- trigonal ordered Ga₁.₅Al₁.₅N₂Sb (P3m1), pressure: 8 GPa: rev-vdW-DF2 volumetric change -8.925 %
- hexagonal hafnium tantalum niobium nitride HfTa₂NbN₄ (P6̄m2), ordered, space group P6̄m2, 40% unlike pairs: DFT (PBE) atomic volume 10.9 Å3/atom
- rhombohedral ordered Si₀.₅Ge₀.₁₂₅Sn₀.₃₇₅ (R3m): DFT (r2SCAN) (remark: doubtful: it includes the strain energy of another functional's geometry) ΔHf 0.19 eV per atom
- orthorhombic tantalum tungsten rhenium selenide TaW₂ReSe₈ (Pmm2), uniaxially strained by -1.6% along [001]: DFT (PBE) density of states within about 0.4 eV of the Fermi energy 0.368 states/eV per atom
- rhombohedral ordered Cd₀.₅Zn₀.₅Te (R3m): Stillinger-Weber (force field) elastic tensor component C44 16.65 GPa, polycrystalline Poisson's ratio ν (Hill average) 0.316, longitudinal sound velocity vl (polycrystalline) 3.613 km s⁻¹, transverse elastic wave velocity in the polycrystal 1.875 km s⁻¹, Debye temperature ΘD from the average sound velocity 198.9 K
- Fe3Pb (Fm-3m): DFT (r2SCAN) magnetic moment per atom 1.91 μB/atom
- rhombohedral GaBSb₂ (R3m): PET-MAD-S 1.6 (machine-learned potential) atomic volume 23.1 Å3/atom
- cubic trinickel tetrasulfide (Fd3̄m), uniaxially strained by -1.5% along [111]: optB88-vdW density of states within about 0.4 eV of the Fermi energy 0.613 states/eV per atom
- monoclinic lanthanum cobalt antimonide LaCoSb₃ (C2/m): DFT (PBEsol) crystal density 7.704 g/cc, average distance from each atom to its closest neighbor 2.570 Å, cell parameter a 9.978 Å, unit-cell parameter b 5.586 Å, c 9.362 Å, conventional unit cell angle β 111.5 °
- La2Mn3Ir3Ge4 (P2/m), -0.75% biaxial strain in the (001) plane: DFT (PBEsol) largest Ge–ligand distance in the first coordination shell 2.538 Å, strain along the (001) plane normal 0.578 %
- monoclinic Zn₃In₂Si₃N₈ (Pm), uniaxially strained by -1% along [100]: DFT (PBEsol) energy difference ΔE with respect to the unstrained lattice 0.786 meV per atom, σ_uniaxial (tensile > 0) -2.071 GPa
- hexagonal zirconium iron germanide ZrFe₆Ge₆ (P6/mmm): DFT (PBEsol) density of states within about 0.4 eV of the Fermi energy 0.895 states/eV per atom, spin polarization near EF -22.28 %, highest spin moment of any atom 1.883 μ_B; vs measured: ordered moment 1.96 μB (for Fe, 2 K, powder neutron diffraction)
- tetragonal ordered BaPd₂P₀.₅As₁.₅ (P4mm): DFT (PBE) atomic volume 22.4 Å3/atom
- calcio-olivine (C2S), biaxial ε∥ = -1%, (100) plane: PET-OMat-S (machine-learned potential) energy difference ΔE with respect to the unstrained lattice 1.377 meV per atom, half-trace of the in-plane stress tensor (compression negative) -1.609 GPa
- hexagonal Nb₃Co₃Ge₂Si (P6̄2m): PET-OMat-S (machine-learned potential) (remark: without LO-TO splitting) ω_max(Γ) 369 cm^-1
- monoclinic Pd-Ni-Ga-Ag compound PdNiGaAg (Cm): DFT-LDA (remark: doubtful: it includes the strain energy of another functional's geometry) ΔHf -0.13 eV per atom